Simulation summary

## MnP-type palladium monogermanide
PET-OMAD-S (machine-learned potential) results
atomic volume: 15.8 A^3/atom
lab value: volume = 15.75 Å³/atom (diffraction)